At the SevenNet-l3i5+D3(BJ) (machine-learned potential) level, rhombohedral ordered Hf₀.₇₅Zr₀.₂₅S₂ in R3̄m ([11̄00] axis strained uniaxially by +2.4%) shows a volume per atom of 22.4 A^3/atom.
According to CHGNet 0.3.0 (machine-learned potential), cubic CrAl in Pm3̄m (remark: not the ground state) has a volume per atom of 13.5 A^3/atom.
According to PBEsol, BaTa2Se2S4 in Cm (at 2 GPa) has a volume per atom of 25.9 A^3/atom.
According to PBEsol, orthorhombic PtNi₇ in Cmmm has a volume per atom of 11.0 A^3/atom.
At the rev-vdW-DF2 level, monoclinic SbTeSe₄ in C2/c shows a volume per atom of 26.8 A^3/atom.
According to r²SCAN, monoclinic Ta₈Nb₂Pd in C2/m has a volume per atom of 17.7 A^3/atom.
According to r2SCAN+D3(BJ), trigonal ordered MoSe₁.₂₅Te₀.₇₅ in P3m1 has a volume per atom of 22.2 A^3/atom.
At the r²SCAN level, cubic Ba₂CdSeO₆ in Fm3̄m shows a volume per atom of 13.7 A^3/atom.
According to HSE06, hexagonal Ti₄CdSiC₂ in P6̄m2 has a volume per atom of 13.7 A^3/atom.
According to r²SCAN, indium monotelluride-II has a volume per atom of 30.2 A^3/atom. When InTe (Fm-3m) is measured, the volume is 29.22 Å³/atom (diffraction).
At the MACE-MPA-0 (machine-learned potential) level, ScPt6Ag in P4/mmm (+0.8% biaxial strain in the (001) plane) shows a volume per atom of 16.2 A^3/atom.
At the optB88-vdW level, hexagonal lithium antimonide in P6₃/mmc (under biaxial strain of +3.6% in the (0001) plane) shows a volume per atom of 21.4 A^3/atom. Experimentally, unstrained Li3Sb (P63/mmc) has a volume of 19.88 Å³/atom (diffraction).
According to r²SCAN, orthorhombic ordered Mg₀.₅Cd₀.₅Se in Amm2 has a volume per atom of 28.8 A^3/atom.
According to r²SCAN, R-phase NiTi in P3̄ has a volume per atom of 13.3 A^3/atom. As measured, it has a volume of 13.66 Å³/atom (diffraction).
At the PBEsol level, tetragonal CSi₇ in P4̄m2 ([110] axis strained uniaxially by -1.5%) shows a volume per atom of 17.1 A^3/atom.
According to r²SCAN, triclinic FeRh₂Te₄ in P1̄ has a volume per atom of 22.6 A^3/atom.